RuIrPtNiAl4 in Pmmm / DFT (PBEsol) / V/N: 13.1 Å³ per atom
In4ScAlN6 in Cm / MACE-MPA-0 (machine-learned potential) / V/N: 14.8 Å³ per atom
tungsten dichloride dioxide in Pmc2_1 / rev-vdW-DF2 / V/N: 23.7 Å³ per atom
SrNbO3 in Pnma / DFT (PBEsol) / V/N: 12.9 Å³ per atom; vs expt.: volume = 13.07 Å³/atom (diffraction)
ZnGeN2 in P21/c / DFT (PBEsol) / V/N: 11.9 Å³ per atom; vs expt.: ZnGeN2 (Pna21): volume = 11.40 Å³/atom (diffraction)
PtPdSi2 in Pmn2_1 / rev-vdW-DF2 / V/N: 15.2 Å³ per atom
SrPbTi2O6 in Fm-3m / SevenNet-0+D3(BJ) (machine-learned potential) / V/N: 12.1 Å³ per atom
rock-salt RbF in Fm-3m / DFT (PBEsol) / V/N: 22.1 Å³ per atom; vs expt.: volume = 22.43 Å³/atom (diffraction)
Si5C4Sn in P1 / GFN1-xTB (tight binding) / V/N: 13.5 Å³ per atom
Zn5S3Se2 in Cm / DFT (PBE) / V/N: 21.5 Å³ per atom
SnGe in P6_3mc / DFT-LDA / V/N: 28.1 Å³ per atom
Al2In4P2As3Sb in P1 / r2SCAN meta-GGA / V/N: 26.5 Å³ per atom
CdO in Fm-3m / SevenNet-0 (machine-learned potential) / V/N: 13.7 Å³ per atom; vs expt.: volume = 12.95 Å³/atom (diffraction)
TiSi in Cmmm / PET-OMAD-S (machine-learned potential) / V/N: 14.1 Å³ per atom
C11b Cr2Al in I4/mmm / r2SCAN meta-GGA / V/N: 12.3 Å³ per atom
HfTiGa2As2 in C2 / DFT (PBEsol) / V/N: 16.5 Å³ per atom
InGa2PAs2 in Imm2 / MACE-MPA-0+D3(BJ) (machine-learned potential) / V/N: 23.8 Å³ per atom
InGa3Sb4 in P-43m / DFT (PBEsol) / V/N: 30.0 Å³ per atom
CdHg3I8 in Pmm2 / MACE-MPA-0+D3(BJ) (machine-learned potential) / V/N: 40.3 Å³ per atom
Sb3GaSe4Te2 in Cm / PBE+D3(BJ) / V/N: 26.6 Å³ per atom
InAlO3 in C2/m / PW91 / V/N: 11.4 Å³ per atom
ZrSnSiGeO8 in Pmmm / SevenNet-0 (machine-learned potential) / V/N: 11.0 Å³ per atom
Ru5Rh2 in C2/m / PET-OMat-S (machine-learned potential) / V/N: 13.9 Å³ per atom
LuBa2Cu3O6 in P4/mmm / r2SCAN meta-GGA / V/N: 14.5 Å³ per atom; vs expt.: volume = 14.55 Å³/atom (diffraction)
SiGe3O8 in P-4m2 / MACE-MPA-0 (machine-learned potential) / V/N: 20.2 Å³ per atom
PdSeS in Pca2_1 / r2SCAN meta-GGA (remark: doubtful: it relaxed to a cell whose proportions differ from the given one's by over 8%) / V/N: 21.7 Å³ per atom
thortveitite-type yttrium disilicate / DFT (PBE) / V/N: 13.3 Å³ per atom; vs expt.: volume = 12.92 Å³/atom (280 K, diffraction)
TiLi in Pm-3m / r2SCAN meta-GGA (remark: doubtful) / V/N: 16.5 Å³ per atom
TiGeSi2C2Sn2 in P3m1 / r2SCAN meta-GGA / V/N: 18.7 Å³ per atom
LiCa2Ag3 in P-3m1 / DFT-LDA / V/N: 20.7 Å³ per atom
Cd4SnSiO8 in F-43m / BLYP / V/N: 14.0 Å³ per atom
rock-salt ScP in Fm-3m / DFT (PBE) / V/N: 18.7 Å³ per atom; vs expt.: volume = 18.74 Å³/atom (diffraction)